According to DFT-PBE, Si2GeC [P-4m2] has a mean atomic volume of 15 Å^3/atom.
At the DFT-PBE level, a (11-20)-oriented surface of PtSTe [P3m1] (9.6 Å thick film) (remark: doubtful) shows a DOS within ~0.2 eV of EF of 0.326 states/eV per atom.
According to DFT (r2SCAN), a neutral V_N center (next to 3 Si) in Ge3Si3N8 [P31c] (28-atom supercell) (remark: doubtful) has a cell spin magnetic moment of 1 μB.
According to DFT-PBEsol, Co3Ag [Pmmn] has a unit-cell edge length a of 4.116 Å, a b of 5.122 Å, a cell parameter along the c axis of 4.575 Å, a density of 9.803 g cm⁻³, a mean nearest-neighbour (NN) spacing of 2.447 Å and a smallest interatomic separation of 2.404 Å.
According to BLYP+D3, the (010) surface of InAlN2 [Cm] (6.6 Å film) has an electron affinity (EA) of 3.8 eV.
At the DFT (LDA) level, a neutral Al interstitial in dhcp Al [P63/mmc] (36-atom cell, from the pure elements) (remark: doubtful: it includes the strain energy of another functional's geometry) shows a formation energy of 3.0 eV.
In experiments on NaS (P-62m), a = 7.629, c = 5.394 Å (X-ray rotation and powder photographs) and the density is 2.01 g/cm³ (α, Na2O2 type). At the DFT-PBEsol level, α-NaS shows a unit-cell edge length a of 7.594 Å, a cell parameter along the c axis of 5.267 Å, a density of 2.085 g cm⁻³, a mean nearest-neighbour (NN) spacing of 2.505 Å and an average nearest-neighbor distance around Na (CN = 6) of 2.868 Å.
According to DFT-PBEsol, GeCN2O [Cc] has a density of 4.391 g cm⁻³, a mean nearest-neighbour (NN) spacing of 1.505 Å, a unit-cell edge length a of 8.411 Å, a b of 5.183 Å, a cell parameter along the c axis of 4.467 Å and a β (conventional cell) of 92.12 °.